Y2V2O7 (Fd-3m) was studied in r²SCAN+U, where its volume equals 11.4 Å³ per atom.
Mo3Co2AsN (Fd-3m) was studied in DFT (r2SCAN), where its volume equals 12.1 Å³ per atom.
Within DFT (r2SCAN), Lu2Ti2N3 (R-3m, #166) is found to have a volume of 12.9 Å³ per atom.
WOs3Ir3 (P63/m, #176) was studied in DFT (r2SCAN), where its volume equals 14.3 Å³ per atom.
Within DFT (r2SCAN), Ba16OsW7O40 (Cm, #8) is found to have a volume of 15.3 Å³ per atom.
LiTl3Ag2Mg2Hg2S10 (C222, #21) was studied in DFT (r2SCAN), where its volume equals 24.7 Å³ per atom.
Zr2CO (R-3m, #166) was studied in DFT (r2SCAN), where its volume equals 12.7 Å³ per atom.
As measured, Bi2Te3 (R-3m) has a volume of 33.95 Å³/atom (diffraction). Bi2Te3 (P-3c1, #165) was studied in optB88-vdW, where its volume equals 37.4 Å³ per atom.
Within DFT (r2SCAN), Ti6GaC (R-3, #148) is found to have a volume of 15.5 Å³ per atom.
Within DFT (r2SCAN), Li2Ca4SiTe3 (Pmmn) is found to have a volume of 27.4 Å³ per atom.
La2Be30Si3 (P-6, #174) was studied in DFT (PBEsol), where its volume equals 10.2 Å³ per atom.
La3MnSi5 (P-62c, #190) was studied in DFT (r2SCAN), where its volume equals 22.0 Å³ per atom.
Mo2GeCAs (R3m, #160) was studied in DFT (r2SCAN), where its volume equals 15.8 Å³ per atom.
Pd6SnSi2 (P-6, #174) was studied in DFT (r2SCAN), where its volume equals 15.1 Å³ per atom.
Within DFT (r2SCAN), NaLi2TaO4 (C2/c, #15) is found to have a volume of 10.4 Å³ per atom.
Ag2Ti4O9 (P-1, #2) was studied in DFT (PBEsol), where its volume equals 12.5 Å³ per atom.
Re3Ir11Al16 (Cmmm, #65) was studied in DFT (r2SCAN), where its volume equals 13.6 Å³ per atom.
Experiment gives Nb2O5 (C2/c) a volume of 11.91 Å³/atom (diffraction). Within hybrid DFT (HSE06), Nb2O5 (C2, #5) is found to have a volume of 14.0 Å³ per atom.
Within r²SCAN+rVV10, ZnGaPS (R3m, #160) is found to have a volume of 19.8 Å³ per atom.
Within DFT (r2SCAN), MgSnO3 (P-31c, #163) is found to have a volume of 11.6 Å³ per atom.
CuMgSi2O6 (P21/c) was studied in DFT (r2SCAN), where its volume equals 10.6 Å³ per atom.
Within DFT (r2SCAN), NaLi3Mg4Sb4O16 (C2) is found to have a volume of 11.5 Å³ per atom.
Within DFT (r2SCAN), ScV2O4 (Cmmm, #65) is found to have a volume of 10.7 Å³ per atom.
Experimentally, Ca4IrO6 (R-3c) has a volume of 12.59 Å³/atom (293 K, diffraction). Ca4IrO6 (R-3c) was studied in DFT (r2SCAN), where its volume equals 12.7 Å³ per atom.